Simulation summary

Crystal & Space group & Case & Method & Atomic volume [Å³/atom] & measured \\
\hline
Zn2AlInP2S2 & R3m & 2 + 2 superlattice & DFT (PBEsol) & 21.2 & - \\
TiNbCo2Pt2Al2 & #47 & 1/1 superlattice & DFT (PBEsol) & 13.8 & - \\
Co2NiPtCu4 & #99 & 2/2 superlattice & EAM (force field) & 11.8 & - \\
Mo6IrPt & Pm-3 & 1 + 1 superlattice & DFT (PBE) & 15.6 & - \\
LaYO3 & #156 & 1/1 superlattice & optB88-vdW & 15.2 & - \\
rocksalt GdN & - & - & PET-OMat-S (machine-learned potential) & 15.5 & volume 15.62 Å³/atom (diffraction) \\
AuSb4 & #68 & - & DFT (PBE) & 27.6 & - \\
Zn2SeS & #115 & - & PET-OMAD-S+D3(BJ) (machine-learned potential) & 20.1 & - \\
M-type LuTaO4 & - & - & DFT (PBE) & 12.0 & LuTaO4 (P2/c): volume 11.92 Å³/atom (diffraction) \\
Fe6NiPt & #123 & 1/1 superlattice & DFT (PBEsol) & 11.8 & - \\
Mn6AgZnCN & #99 & 1/1 superlattice & PET-OMat-S (machine-learned potential) & 11.8 & - \\
Fe2CoNiB4 & #6 & 1/1 superlattice & SevenNet-0 (machine-learned potential) & 7.9 & - \\
Mn6InGaC2 & #225 & 1/1 superlattice & PET-OMat-S (machine-learned potential) & 11.5 & - \\
Li2Al3Ag3 & #59 & 2/2 superlattice & DFT (PBEsol) & 15.7 & - \\
YIrAl & #74 & - & DFT (PBEsol) & 17.9 & - \\
Pb2Sn2TeSSe2 & P4/mmm & 2 + 2 superlattice & r2SCAN meta-GGA & 29.1 & - \\
LuIr3B2 & P6/mmm & - & SCAN & 12.7 & - \\
In2AlBN4 & #156 & 2/2 superlattice & PW91 & 12.3 & - \\
CaAl2Si2-type BaCd2As2 & - & - & DFT (PBE) & 28.3 & - \\
Na4SiGeO6 & #8 & 2/2 superlattice & PBE+D3 & 13.6 & - \\
Ge2NbSiC2Sn2 & #156 & 2/2 superlattice & PET-MAD-S 1.6 (machine-learned potential) & 19.0 & - \\
BaAsP & #191 & 2/2 superlattice & DFT (PBE) & 27.1 & - \\
Ag5CuInSn & #6 & 2/2 superlattice & PET-MAD-S 1.6 (machine-learned potential) & 17.8 & - \\
CaBrCl & #10 & 1/1 superlattice & MACE-MPA-0+D3(BJ) (machine-learned potential) & 29.9 & - \\
Sc2GaAlO6 & R3 & - & SevenNet-0 (machine-learned potential) & 10.5 & - \\
BaSrTi2O6 & P4/mmm & 1 + 1 superlattice & DFT (PBEsol) & 12.2 & - \\
CoNiGeSi & #6 & 1/1 superlattice & PET-OMat-S (machine-learned potential) & 12.7 & - \\
Cd4S3Se & #38 & - & Stillinger-Weber (force field) & 25.5 & - \\
Na2BiSbS3Se & #25 & 2/2 superlattice & DFT (PBE) & 24.2 & - \\
AlGaAsSb & #6 & 1/1 superlattice & PET-OMat-S (machine-learned potential) & 26.9 & - \\
MgGeAs2 & #122 & - & r2SCAN meta-GGA & 24.6 & - \\
Ga2AlInSb4 & #25 & 3/3 superlattice & DFT (PBE) & 31.7 & - \\